| Formula | Space group | System | Functional | Remark | Calculated E_gap [eV] | expt. |
|---|---|---|---|---|---|---|
| trigonal CaMg5P4 | P-3m1 | - | r2SCAN+D3(BJ)-ATM | - | 1.7 | - |
| C16 Zr2Ni | I4/mcm | - | HSE06 | - | 0.0 | band gap 0 eV (a metal, no gap) |
| cubic TiIrCoAl | F-43m | under an applied pressure of 4 GPa | PBEsol | - | 0.0 | - |
| triclinic AlPS2Te2 | P1 | - | HSE06 | - | 1.6 | - |
| rhombohedral Sc2YAl2N5 | R3m | - | r²SCAN | - | 0.6 | - |
| Mo2Ru3Al2Rh | Amm2 | - | HSE06 | - | 0.0 | - |
| Mg4S3Te | R3m | - | HSE06 | - | 2.1 | - |
| rhombohedral Pb3Zn2Se5 | R3m | - | HSE06 | - | 1.3 | - |
| monoclinic HfSn4S10 | C2/m | - | HSE06 | - | 1.7 | - |
| trigonal In2Al4P3Sb3 | P3m1 | under biaxial strain of -1% in the (11-20) plane | PBEsol+D3(BJ) | doubtful: the gap is so narrow that the bands may be crossed or inverted | 0.0 | - |
| cubic Mg6NPSb2 | Fm-3m | at the lattice parameters of Mg6NPBi2 | r2SCAN+rVV10 | - | 1.1 | - |
| orthorhombic SrAg2GeS4 | I222 | at the lattice parameters of BaAg2GeS4 | HSE06 | - | 1.6 | unstrained SrAg2GeS4 (tetragonal): band gap 1.73 eV |
| tetragonal YCuOSe | P4/nmm | - | LDA | - | 1.1 | optical gap 2.58 eV (tetragonal, powder, direct, diffuse reflection) |
| NbV3Ni8 | Immm | -0.5% biaxial strain in the (001) plane | HSE06 | - | 0.0 | - |
| AlGaN2 | R3m | +0.8% biaxial strain in the (0001) plane | HSE06 | - | 3.8 | - |
| trigonal AlSnO3 | P-31m | - | DSH+SOC | - | 4.7 | - |
| orthorhombic Au4CuSi | Cmmm | - | HSE06 | - | 0.0 | - |
| tetragonal Ti5Cr | P4/mmm | - | HSE06 | - | 0.0 | - |
| orthorhombic NiNO2F6 | Cmmm | under an applied pressure of 1.5 GPa | PBEsol+SOC | - | 0.0 | - |
| CaRuIrAs2 | I-4m2 | - | rev-vdW-DF2 | - | 0.0 | - |
| PbSiC | P-3m1 | - | MS1 | - | 0.0 | - |
| tetragonal Zn3WN4 | I-42m | under biaxial strain of -1% in the (100) plane | HSE06 | - | 3.3 | unstrained Zn3WN4 (Pmn21): band gap 4.0 eV (powder, diffuse reflectance) |
| TaVWRu | P4mm | -4.5% uniaxial strain along [110] | HSE06 | - | 0.0 | - |
| trigonal CsRbLiRhBr6 | P3m1 | under biaxial strain of -1.5% in the (11-20) plane | WC | - | 1.3 | - |